Sb2STe2 (space group #160), (0001) plane strained biaxially by +0.5% by DFT (LDA) => lowest zone-center optical phonon frequency (negative if imaginary) 53.72 cm-1
CdPbS2 (space group R3m) by PET-OMAD-S (machine-learned potential) => lowest zone-center optical phonon frequency (negative if imaginary) 18.28 cm-1
TaWC2 (space group P4/mmm), +1.5% biaxial strain in the (001) plane by DFT-PBEsol => N(E) within ~0.2 eV of E_F 0.406 states/eV per atom, mean Fermi speed 8.219 10⁵ m/s, mean in-plane stress (negative in compression) 12.68 GPa
hafnium mononitride (HfN) (space group #194), +3.6% [0001] uniaxial strain by DFT-PBE => average volume per atom 11.9 A^3/atom [measured: unstrained HfN (Fm-3m): volume = 11.53 Å³/atom (diffraction)]
AlGaB2N4 (space group #156), (0001) plane strained biaxially by +1.5% by MACE-MPA-0 (machine-learned potential) => average volume per atom 8.6 A^3/atom
Janus SnSSe, (0001) plane strained biaxially by +0.5% by PBE0 => theoretical min. direct gap 2.467 eV
zirconium mononitride (ZrN) (space group #194), (11-20) plane strained biaxially by -1% by DFT (LDA) => lowest zone-center optical phonon frequency (negative if imaginary) 190.6 cm-1
NbVC2 (space group #187), lattice parameters set to TaNbC2 values by DFT-PBE => N(E) within ~0.2 eV of E_F 0.325 states/eV per atom